Boltzmann equation in r2SCAN+rVV10 predicts that Mg<sub>2</sub>CdSe<sub>3</sub> in #36 (temperature: 300) has a lattice thermal conductivity (κ<sub>xx</sub> + κ<sub>yy</sub> + κ<sub>zz</sub>)/3 at 300 K (r2SCAN, BTE) of 5.41 W m⁻¹ K⁻¹, a κ<sub>lat</sub> along the lowest-conductivity axis (T = 300 K, BTE, r²SCAN) of 4.89 W m⁻¹ K⁻¹, a κ<sub>L</sub> anisotropy (max/min) at 300 K from the r²SCAN phonon BTE of 1.28, an average frequency-normalised phonon broadening at 300 K from r2SCAN including dispersion interactions of 1.0 % and a coherence fraction κ<sub>C</sub>/(κ<sub>P</sub> + κ<sub>C</sub>) at 300 K from r2SCAN BTE calculations of 1.72 %. Boltzmann equation in r2SCAN+rVV10 gives MgIn<sub>2</sub>GeN<sub>4</sub> in #31 (temperature: 300) a lattice thermal conductivity (κ<sub>xx</sub> + κ<sub>yy</sub> + κ<sub>zz</sub>)/3 at 300 K (r2SCAN, BTE) of 46.69 W m⁻¹ K⁻¹, a κ<sub>lat</sub> along the lowest-conductivity axis (T = 300 K, BTE, r²SCAN) of 43.14 W m⁻¹ K⁻¹, a κ<sub>L</sub> anisotropy (max/min) at 300 K from the r²SCAN phonon BTE of 1.22, an average phonon linewidth-to-frequency ratio at 300 K from the Boltzmann transport equation with r2SCAN of 0.40 % and a coherence fraction κ<sub>C</sub>/(κ<sub>P</sub> + κ<sub>C</sub>) at 300 K from r2SCAN BTE calculations of 0.24 %. Boltzmann equation in r2SCAN gives Rb2GeS3 in C2/m (temperature: 300) a lattice thermal conductivity (κ<sub>xx</sub> + κ<sub>yy</sub> + κ<sub>zz</sub>)/3 at 300 K (r2SCAN, BTE) of 0.55 W m⁻¹ K⁻¹, a κ<sub>lat</sub> along the lowest-conductivity axis (T = 300 K, BTE, r²SCAN) of 0.43 W m⁻¹ K⁻¹, a κ<sub>L</sub> anisotropy (max/min) at 300 K from the r²SCAN phonon BTE of 1.51, an average phonon linewidth-to-frequency ratio at 300 K from the Boltzmann transport equation with r2SCAN of 6.76 % and a coherence fraction κ<sub>C</sub>/(κ<sub>P</sub> + κ<sub>C</sub>) at 300 K from r2SCAN BTE calculations of 25.94 %. Boltzmann equation in r2SCAN predicts that AlSiP in P3m1 (temperature: 300) has a lattice thermal conductivity (κ<sub>xx</sub> + κ<sub>yy</sub> + κ<sub>zz</sub>)/3 at 300 K (r2SCAN, BTE) of 92.03 W m⁻¹ K⁻¹, a κ<sub>lat</sub> along the lowest-conductivity axis (T = 300 K, BTE, r²SCAN) of 83.20 W m⁻¹ K⁻¹, a κ<sub>L</sub> anisotropy (max/min) at 300 K from the r²SCAN phonon BTE of 1.16, an average phonon linewidth-to-frequency ratio at 300 K from the Boltzmann transport equation with r2SCAN of 0.29 % and a coherence fraction κ<sub>C</sub>/(κ<sub>P</sub> + κ<sub>C</sub>) at 300 K from r2SCAN BTE calculations of 0.25 %. Boltzmann equation in r2SCAN predicts that ordered CdSe<sub>0.2</sub>S<sub>0.8</sub> in #36 (temperature: 300) has a lattice thermal conductivity (κ<sub>xx</sub> + κ<sub>yy</sub> + κ<sub>zz</sub>)/3 at 300 K (r2SCAN, BTE) of 6.79 W m⁻¹ K⁻¹, a κ<sub>lat</sub> along the lowest-conductivity axis (T = 300 K, BTE, r²SCAN) of 6.13 W m⁻¹ K⁻¹, a κ<sub>L</sub> anisotropy (max/min) at 300 K from the r²SCAN phonon BTE of 1.30 and a mean relative phonon linewidth at 300 K (r2SCAN) of 1.4 %. Boltzmann equation in r2SCAN gives TmAgTe2 in P3m1, No. 156 (temperature: 300) a lattice thermal conductivity (κ<sub>xx</sub> + κ<sub>yy</sub> + κ<sub>zz</sub>)/3 at 300 K (r2SCAN, BTE) of 0.85 W m⁻¹ K⁻¹, a κ<sub>lat</sub> along the lowest-conductivity axis (T = 300 K, r²SCAN) of 0.638 W m⁻¹ K⁻¹, a κ<sub>L</sub> anisotropy (max/min) at 300 K from the r²SCAN phonon BTE of 1.50, an average phonon linewidth-to-frequency ratio at 300 K from the Boltzmann transport equation with r2SCAN of 6.78 % and a coherence fraction κ<sub>C</sub>/(κ<sub>P</sub> + κ<sub>C</sub>) at 300 K from r2SCAN BTE calculations of 13.59 %. Boltzmann equation in r2SCAN+rVV10 gives ordered CdSn<sub>0.5</sub>Ge<sub>0.5</sub>P<sub>2</sub> in #82 (temperature: 300, grain: 1) a lattice thermal conductivity (κ<sub>xx</sub> + κ<sub>yy</sub> + κ<sub>zz</sub>)/3 at 300 K (r2SCAN, BTE) of 13.34 W m⁻¹ K⁻¹, a κ<sub>lat</sub> along the lowest-conductivity axis (T = 300 K, BTE, r²SCAN) of 12.45 W m⁻¹ K⁻¹, a κ<sub>L</sub> anisotropy (max/min) at 300 K from the r²SCAN phonon BTE of 1.11, an average phonon linewidth-to-frequency ratio at 300 K from the Boltzmann transport equation with r2SCAN of 0.56 %, a coherence fraction κ<sub>C</sub>/(κ<sub>P</sub> + κ<sub>C</sub>) at 300 K from r2SCAN BTE calculations of 0.40 % and an average lattice thermal conductivity at 300 K for a grain size of 1 nm (BTE, r2SCAN) of 0.393 W m⁻¹ K⁻¹. Boltzmann equation in r2SCAN gives CdHfO3 in R-3 (temperature: 300) a lattice thermal conductivity (κ<sub>xx</sub> + κ<sub>yy</sub> + κ<sub>zz</sub>)/3 at 300 K (r2SCAN, BTE) of 6.99 W m⁻¹ K⁻¹, a κ<sub>lat</sub> along the lowest-conductivity axis (T = 300 K, r²SCAN) of 5.93 W m⁻¹ K⁻¹, a r2SCAN anisotropy ratio (max/min) of the lattice thermal conductivity κ<sub>L</sub> at 300 K of 1.27, a mean relative phonon linewidth at 300 K (r2SCAN) of 2.3 % and a coherence fraction κ<sub>C</sub>/(κ<sub>P</sub> + κ<sub>C</sub>) at 300 K from r2SCAN BTE calculations of 3.94 %. Boltzmann equation in r2SCAN gives TiSn<sub>4</sub>O<sub>10</sub> in #136 (temperature: 300) a lattice thermal conductivity (κ<sub>xx</sub> + κ<sub>yy</sub> + κ<sub>zz</sub>)/3 at 300 K (r2SCAN, BTE) of 20.12 W m⁻¹ K⁻¹, a κ<sub>lat</sub> along the lowest-conductivity axis (T = 300 K, r²SCAN) of 19.4 W m⁻¹ K⁻¹, a κ<sub>L</sub> anisotropy (max/min) at 300 K from the r²SCAN phonon BTE of 1.12, an average phonon linewidth-to-frequency ratio at 300 K from the Boltzmann transport equation with r2SCAN of 1.16 % and a coherence fraction κ<sub>C</sub>/(κ<sub>P</sub> + κ<sub>C</sub>) at 300 K from r2SCAN BTE calculations of 3.28 %. Boltzmann equation in r2SCAN predicts that HgZn<sub>2</sub>Te<sub>3</sub> in #44 (temperature: 300) has a lattice thermal conductivity (κ<sub>xx</sub> + κ<sub>yy</sub> + κ<sub>zz</sub>)/3 at 300 K (r2SCAN, BTE) of 2.23 W m⁻¹ K⁻¹, a κ<sub>lat</sub> along the lowest-conductivity axis (T = 300 K, BTE, r²SCAN) of 2.01 W m⁻¹ K⁻¹, a κ<sub>L</sub> anisotropy (max/min) at 300 K from the r²SCAN phonon BTE of 1.29, an average phonon linewidth-to-frequency ratio at 300 K from the Boltzmann transport equation with r2SCAN of 2.30 % and a coherence fraction κ<sub>C</sub>/(κ<sub>P</sub> + κ<sub>C</sub>) at 300 K from r2SCAN BTE calculations of 3.24 %. Boltzmann equation in r2SCAN predicts that In<sub>6</sub>S<sub>7</sub> in #11 (temperature: 300) has a lattice thermal conductivity (κ<sub>xx</sub> + κ<sub>yy</sub> + κ<sub>zz</sub>)/3 at 300 K (r2SCAN, BTE) of 0.67 W m⁻¹ K⁻¹, a κ<sub>lat</sub> along the lowest-conductivity axis (T = 300 K, BTE, r²SCAN) of 0.43 W m⁻¹ K⁻¹, a κ<sub>L</sub> anisotropy (max/min) at 300 K from the r²SCAN phonon BTE of 2.37, an average phonon linewidth-to-frequency ratio at 300 K from the Boltzmann transport equation with r2SCAN of 6.04 % and a coherence fraction κ<sub>C</sub>/(κ<sub>P</sub> + κ<sub>C</sub>) at 300 K from r2SCAN BTE calculations of 41.68 %. Boltzmann equation in r2SCAN predicts that AlNbO4 in P2/c (temperature: 300) has a lattice thermal conductivity (κ<sub>xx</sub> + κ<sub>yy</sub> + κ<sub>zz</sub>)/3 at 300 K (r2SCAN, BTE) of 10.13 W m⁻¹ K⁻¹, a κ<sub>lat</sub> along the lowest-conductivity axis (T = 300 K, r²SCAN) of 6.80 W m⁻¹ K⁻¹, a κ<sub>L</sub> anisotropy (max/min) at 300 K from the r²SCAN phonon BTE of 1.88, an average phonon linewidth-to-frequency ratio at 300 K from the Boltzmann transport equation with r2SCAN of 1.57 % and a coherence fraction κ<sub>C</sub>/(κ<sub>P</sub> + κ<sub>C</sub>) at 300 K from r2SCAN BTE calculations of 5.23 %. When AlNbO4 (C2/m) is measured, the thermal conductivity is 2 W/(m K) (polycrystal, 90.6% dense, 298 K, laser flash with DSC heat capacity). Boltzmann equation in r2SCAN+rVV10 predicts that CdI2-type VCl<sub>2</sub> (temperature: 300) (remark: without scattering by spins) has a lattice thermal conductivity (κ<sub>xx</sub> + κ<sub>yy</sub> + κ<sub>zz</sub>)/3 at 300 K (r2SCAN, BTE) of 11.75 W m⁻¹ K⁻¹, a κ<sub>lat</sub> along the lowest-conductivity axis (T = 300 K, BTE, r²SCAN) of 1.75 W m⁻¹ K⁻¹ and a ratio of the largest to the smallest principal lattice thermal conductivity at 300 K in r2SCAN with van der Waals interactions of 9.6. Boltzmann equation in r2SCAN gives Ag<sub>2</sub>CdSnTe<sub>4</sub> in #82 (temperature: 300) a lattice thermal conductivity (κ<sub>xx</sub> + κ<sub>yy</sub> + κ<sub>zz</sub>)/3 at 300 K (r2SCAN, BTE) of 1.37 W m⁻¹ K⁻¹, a κ<sub>lat</sub> along the lowest-conductivity axis (T = 300 K, BTE, r²SCAN) of 1.33 W m⁻¹ K⁻¹, a κ<sub>L</sub> anisotropy (max/min) at 300 K from the r²SCAN phonon BTE of 1.08, an average phonon linewidth-to-frequency ratio at 300 K from the Boltzmann transport equation with r2SCAN of 5.64 % and a coherence fraction κ<sub>C</sub>/(κ<sub>P</sub> + κ<sub>C</sub>) at 300 K from r2SCAN BTE calculations of 6.29 %. Boltzmann equation in r2SCAN gives ordered Sc<sub>2</sub>Se<sub>0.5</sub>S<sub>2.5</sub> in #12 a lattice thermal conductivity (κ<sub>xx</sub> + κ<sub>yy</sub> + κ<sub>zz</sub>)/3 at 300 K (r2SCAN, BTE) of 5.20 W m⁻¹ K⁻¹, a κ<sub>lat</sub> along the lowest-conductivity axis (T = 300 K, BTE, r²SCAN) of 2.67 W m⁻¹ K⁻¹, a κ<sub>L</sub> anisotropy (max/min) at 300 K from the r²SCAN phonon BTE of 3.09, an average phonon linewidth-to-frequency ratio at 300 K from the Boltzmann transport equation with r2SCAN of 1.41 % and a coherence fraction κ<sub>C</sub>/(κ<sub>P</sub> + κ<sub>C</sub>) at 300 K from r2SCAN BTE calculations of 3.93 %. Boltzmann equation in r2SCAN predicts that InGaAl2O6 in C2/c (temperature: 300, grain: 1) has a lattice thermal conductivity (κ<sub>xx</sub> + κ<sub>yy</sub> + κ<sub>zz</sub>)/3 at 300 K (r2SCAN, BTE) of 6.30 W m⁻¹ K⁻¹, a κ<sub>lat</sub> along the lowest-conductivity axis (T = 300 K, BTE, r²SCAN) of 5.41 W m⁻¹ K⁻¹, a κ<sub>L</sub> anisotropy (max/min) at 300 K from the r²SCAN phonon BTE of 1.42, an average phonon linewidth-to-frequency ratio at 300 K from the Boltzmann transport equation with r2SCAN of 2.38 %, a coherence fraction κ<sub>C</sub>/(κ<sub>P</sub> + κ<sub>C</sub>) at 300 K from r2SCAN BTE calculations of 8.20 % and an average lattice thermal conductivity at 300 K for a grain size of 1 nm (BTE, r2SCAN) of 1.18 W m⁻¹ K⁻¹. Boltzmann equation in r2SCAN predicts that ordered MgSe<sub>0.8</sub>S<sub>0.2</sub> in #36 (temperature: 300) has a lattice thermal conductivity (κ<sub>xx</sub> + κ<sub>yy</sub> + κ<sub>zz</sub>)/3 at 300 K (r2SCAN, BTE) of 10.63 W m⁻¹ K⁻¹, a κ<sub>lat</sub> along the lowest-conductivity axis (T = 300 K, BTE, r²SCAN) of 8.64 W m⁻¹ K⁻¹, a κ<sub>L</sub> anisotropy (max/min) at 300 K from the r²SCAN phonon BTE of 1.49, an average phonon linewidth-to-frequency ratio at 300 K from the Boltzmann transport equation with r2SCAN of 0.77 % and a coherence fraction κ<sub>C</sub>/(κ<sub>P</sub> + κ<sub>C</sub>) at 300 K from r2SCAN BTE calculations of 1.62 %. Boltzmann equation in r2SCAN+rVV10 predicts that Sr<sub>2</sub>MgH<sub>6</sub> in #147 (temperature: 300) has a lattice thermal conductivity (κ<sub>xx</sub> + κ<sub>yy</sub> + κ<sub>zz</sub>)/3 at 300 K (r2SCAN, BTE) of 6.02 W m⁻¹ K⁻¹, a smallest principal value of the lattice thermal conductivity tensor at 300 K from r²SCAN with van der Waals interactions of 5.02 W m⁻¹ K⁻¹, a ratio of the largest to the smallest principal lattice thermal conductivity at 300 K in r2SCAN with van der Waals interactions of 1.6, an average frequency-normalised phonon broadening at 300 K from r2SCAN including dispersion interactions of 3.4 % and a coherence fraction κ<sub>C</sub>/(κ<sub>P</sub> + κ<sub>C</sub>) at 300 K from r2SCAN BTE calculations of 4.78 %. Boltzmann equation in r2SCAN gives AgCd<sub>2</sub>AlS<sub>4</sub> in #31 (temperature: 300) a lattice thermal conductivity (κ<sub>xx</sub> + κ<sub>yy</sub> + κ<sub>zz</sub>)/3 at 300 K (r2SCAN, BTE) of 1.87 W m⁻¹ K⁻¹, a κ<sub>lat</sub> along the lowest-conductivity axis (T = 300 K, BTE, r²SCAN) of 1.72 W m⁻¹ K⁻¹, a κ<sub>L</sub> anisotropy (max/min) at 300 K from the r²SCAN phonon BTE of 1.20, an average phonon linewidth-to-frequency ratio at 300 K from the Boltzmann transport equation with r2SCAN of 2.80 % and a coherence fraction κ<sub>C</sub>/(κ<sub>P</sub> + κ<sub>C</sub>) at 300 K from r2SCAN BTE calculations of 5.81 %. Boltzmann equation in r2SCAN predicts that ordered Cd<sub>0.8</sub>Zn<sub>0.2</sub>O in #36 (temperature: 300) has a lattice thermal conductivity (κ<sub>xx</sub> + κ<sub>yy</sub> + κ<sub>zz</sub>)/3 at 300 K (r2SCAN, BTE) of 5.06 W m⁻¹ K⁻¹, a κ<sub>lat</sub> along the lowest-conductivity axis (T = 300 K, BTE, r²SCAN) of 3.59 W m⁻¹ K⁻¹, a κ<sub>L</sub> anisotropy (max/min) at 300 K from the r²SCAN phonon BTE of 1.97 and a mean relative phonon linewidth at 300 K (r2SCAN) of 1.6 %. Boltzmann equation in r2SCAN gives SmScSe<sub>3</sub> in #62 (temperature: 300, grain: 50) a lattice thermal conductivity (κ<sub>xx</sub> + κ<sub>yy</sub> + κ<sub>zz</sub>)/3 at 300 K (r2SCAN, BTE) of 1.44 W m⁻¹ K⁻¹, a κ<sub>lat</sub> along the lowest-conductivity axis (T = 300 K, BTE, r²SCAN) of 1.32 W m⁻¹ K⁻¹, a κ<sub>L</sub> anisotropy (max/min) at 300 K from the r²SCAN phonon BTE of 1.24, an average phonon linewidth-to-frequency ratio at 300 K from the Boltzmann transport equation with r2SCAN of 2.00 %, a coherence fraction κ<sub>C</sub>/(κ<sub>P</sub> + κ<sub>C</sub>) at 300 K from r2SCAN BTE calculations of 15.02 % and a direction-averaged κ<sub>L</sub> (r2SCAN, 300 K, 50 nm grains) of 1.1 W m⁻¹ K⁻¹. Boltzmann equation in r2SCAN predicts that NaYSe<sub>2</sub> in #166 (temperature: 300) has a lattice thermal conductivity (κ<sub>xx</sub> + κ<sub>yy</sub> + κ<sub>zz</sub>)/3 at 300 K (r2SCAN, BTE) of 4.46 W m⁻¹ K⁻¹, a κ<sub>lat</sub> along the lowest-conductivity axis (T = 300 K, BTE, r²SCAN) of 1.74 W m⁻¹ K⁻¹, a κ<sub>L</sub> anisotropy (max/min) at 300 K from the r²SCAN phonon BTE of 3.33, a mean relative phonon linewidth at 300 K (r2SCAN) of 1.7 % and a coherence fraction κ<sub>C</sub>/(κ<sub>P</sub> + κ<sub>C</sub>) at 300 K from r2SCAN BTE calculations of 2.64 %. Boltzmann equation in r2SCAN+rVV10 predicts that CdIn<sub>4</sub>P<sub>4</sub>S in #160 (temperature: 300, grain: 20) has a lattice thermal conductivity (κ<sub>xx</sub> + κ<sub>yy</sub> + κ<sub>zz</sub>)/3 at 300 K (r2SCAN, BTE) of 20.25 W m⁻¹ K⁻¹, a κ<sub>lat</sub> along the lowest-conductivity axis (T = 300 K, BTE, r²SCAN) of 15.76 W m⁻¹ K⁻¹, a κ<sub>L</sub> anisotropy (max/min) at 300 K from the r²SCAN phonon BTE of 1.43, an average phonon linewidth-to-frequency ratio at 300 K from the Boltzmann transport equation with r2SCAN of 0.44 %, a coherence fraction κ<sub>C</sub>/(κ<sub>P</sub> + κ<sub>C</sub>) at 300 K from r2SCAN BTE calculations of 0.41 % and an orientationally averaged lattice contribution to the thermal conductivity for a crystallite size of 20 nm at 300 K (vdW-corrected r2SCAN) of 3.387 W m⁻¹ K⁻¹. Boltzmann equation in r2SCAN predicts that Zn<sub>5</sub>In<sub>2</sub>Te<sub>8</sub> in #5 (temperature: 300, grain: 20) has a lattice thermal conductivity (κ<sub>xx</sub> + κ<sub>yy</sub> + κ<sub>zz</sub>)/3 at 300 K (r2SCAN, BTE) of 4.43 W m⁻¹ K⁻¹, a κ<sub>lat</sub> along the lowest-conductivity axis (T = 300 K, BTE, r²SCAN) of 3.39 W m⁻¹ K⁻¹, a κ<sub>L</sub> anisotropy (max/min) at 300 K from the r²SCAN phonon BTE of 1.52, an average phonon linewidth-to-frequency ratio at 300 K from the Boltzmann transport equation with r2SCAN of 1.01 %, a coherence fraction κ<sub>C</sub>/(κ<sub>P</sub> + κ<sub>C</sub>) at 300 K from r2SCAN BTE calculations of 2.34 % and a direction-averaged κ<sub>L</sub> (r2SCAN, 300 K, 20 nm grains) of 1.19 W m⁻¹ K⁻¹. Boltzmann equation in r2SCAN gives ordered Mg<sub>0.25</sub>Cd<sub>0.75</sub>S in #31 (temperature: 300) a lattice thermal conductivity (κ<sub>xx</sub> + κ<sub>yy</sub> + κ<sub>zz</sub>)/3 at 300 K (r2SCAN, BTE) of 6.96 W m⁻¹ K⁻¹, a κ<sub>lat</sub> along the lowest-conductivity axis (T = 300 K, r²SCAN) of 6.68 W m⁻¹ K⁻¹, a κ<sub>L</sub> anisotropy (max/min) at 300 K from the r²SCAN phonon BTE of 1.10, an average phonon linewidth-to-frequency ratio at 300 K from the Boltzmann transport equation with r2SCAN of 1.40 % and a coherence fraction κ<sub>C</sub>/(κ<sub>P</sub> + κ<sub>C</sub>) at 300 K from r2SCAN BTE calculations of 2.00 %. Boltzmann equation in r2SCAN+rVV10 predicts that MgGa<sub>2</sub>SnN<sub>4</sub> in #7 (temperature: 300) has a lattice thermal conductivity (κ<sub>xx</sub> + κ<sub>yy</sub> + κ<sub>zz</sub>)/3 at 300 K (r2SCAN, BTE) of 60.22 W m⁻¹ K⁻¹, a κ<sub>lat</sub> along the lowest-conductivity axis (T = 300 K, BTE, r²SCAN) of 56.17 W m⁻¹ K⁻¹, a κ<sub>L</sub> anisotropy (max/min) at 300 K from the r²SCAN phonon BTE of 1.13, an average phonon linewidth-to-frequency ratio at 300 K from the Boltzmann transport equation with r2SCAN of 0.37 % and a coherence fraction κ<sub>C</sub>/(κ<sub>P</sub> + κ<sub>C</sub>) at 300 K from r2SCAN BTE calculations of 0.21 %. Boltzmann equation in r2SCAN predicts that Fe2Al4O9 in P-3c1 (temperature: 300) (remark: without scattering by spins) has a lattice thermal conductivity (κ<sub>xx</sub> + κ<sub>yy</sub> + κ<sub>zz</sub>)/3 at 300 K (r2SCAN, BTE) of 13.70 W m⁻¹ K⁻¹, a κ<sub>lat</sub> along the lowest-conductivity axis (T = 300 K, BTE, r²SCAN) of 13.11 W m⁻¹ K⁻¹ and a κ<sub>L</sub> anisotropy (max/min) at 300 K from the r²SCAN phonon BTE of 1.13. Boltzmann equation in r2SCAN+rVV10 predicts that CuZnGaSe<sub>3</sub> in #8 (temperature: 300) has a lattice thermal conductivity (κ<sub>xx</sub> + κ<sub>yy</sub> + κ<sub>zz</sub>)/3 at 300 K (r2SCAN, BTE) of 8.97 W m⁻¹ K⁻¹, a κ<sub>lat</sub> along the lowest-conductivity axis (T = 300 K, BTE, r²SCAN) of 8.52 W m⁻¹ K⁻¹, a κ<sub>L</sub> anisotropy (max/min) at 300 K from the r²SCAN phonon BTE of 1.11, an average phonon linewidth-to-frequency ratio at 300 K from the Boltzmann transport equation with r2SCAN of 1.79 % and a coherence fraction κ<sub>C</sub>/(κ<sub>P</sub> + κ<sub>C</sub>) at 300 K from r2SCAN BTE calculations of 1.19 %. Boltzmann equation in r2SCAN predicts that PbZrO4 in P2/c (temperature: 300) has a lattice thermal conductivity (κ<sub>xx</sub> + κ<sub>yy</sub> + κ<sub>zz</sub>)/3 at 300 K (r2SCAN, BTE) of 8.70 W m⁻¹ K⁻¹, a κ<sub>lat</sub> along the lowest-conductivity axis (T = 300 K, BTE, r²SCAN) of 6.74 W m⁻¹ K⁻¹, a κ<sub>L</sub> anisotropy (max/min) at 300 K from the r²SCAN phonon BTE of 1.49, a mean relative phonon linewidth at 300 K (r2SCAN) of 1.8 % and a coherence fraction κ<sub>C</sub>/(κ<sub>P</sub> + κ<sub>C</sub>) at 300 K from r2SCAN BTE calculations of 4.28 %. Boltzmann equation in r2SCAN predicts that Si<sub>2</sub>Se in #64 (temperature: 300, grain: 20) (remark: without scattering by electrons) has a lattice thermal conductivity (κ<sub>xx</sub> + κ<sub>yy</sub> + κ<sub>zz</sub>)/3 at 300 K (r2SCAN, BTE) of 11.03 W m⁻¹ K⁻¹, a κ<sub>lat</sub> along the lowest-conductivity axis (T = 300 K, BTE, r²SCAN) of 7.82 W m⁻¹ K⁻¹, a κ<sub>L</sub> anisotropy (max/min) at 300 K from the r²SCAN phonon BTE of 2.19 and a direction-averaged κ<sub>L</sub> (r2SCAN, 300 K, 20 nm grains) of 3.95 W m⁻¹ K⁻¹. Boltzmann equation in r2SCAN gives chalcopyrite CuGaTe<sub>2</sub> (temperature: 300, grain: 20) a lattice thermal conductivity (κ<sub>xx</sub> + κ<sub>yy</sub> + κ<sub>zz</sub>)/3 at 300 K (r2SCAN, BTE) of 11.87 W m⁻¹ K⁻¹, a κ<sub>lat</sub> along the lowest-conductivity axis (T = 300 K, BTE, r²SCAN) of 11.87 W m⁻¹ K⁻¹, a κ<sub>L</sub> anisotropy (max/min) at 300 K from the r²SCAN phonon BTE of 1.00, an average phonon linewidth-to-frequency ratio at 300 K from the Boltzmann transport equation with r2SCAN of 1.03 %, a coherence fraction κ<sub>C</sub>/(κ<sub>P</sub> + κ<sub>C</sub>) at 300 K from r2SCAN BTE calculations of 1.26 % and a direction-averaged κ<sub>L</sub> (r2SCAN, 300 K, 20 nm grains) of 2.53 W m⁻¹ K⁻¹. As measured, it has a thermal conductivity of 8 W/(m K) (polycrystal, 295 K, laser flash with Dulong-Petit heat capacity). Boltzmann equation in r2SCAN predicts that Al<sub>2</sub>SiTe in #122 has a lattice thermal conductivity (κ<sub>xx</sub> + κ<sub>yy</sub> + κ<sub>zz</sub>)/3 at 300 K (r2SCAN, BTE) of 15.74 W m⁻¹ K⁻¹, a κ<sub>lat</sub> along the lowest-conductivity axis (T = 300 K, BTE, r²SCAN) of 14.81 W m⁻¹ K⁻¹, a κ<sub>L</sub> anisotropy (max/min) at 300 K from the r²SCAN phonon BTE of 1.09, an average phonon linewidth-to-frequency ratio at 300 K from the Boltzmann transport equation with r2SCAN of 0.67 % and a coherence fraction κ<sub>C</sub>/(κ<sub>P</sub> + κ<sub>C</sub>) at 300 K from r2SCAN BTE calculations of 0.67 %.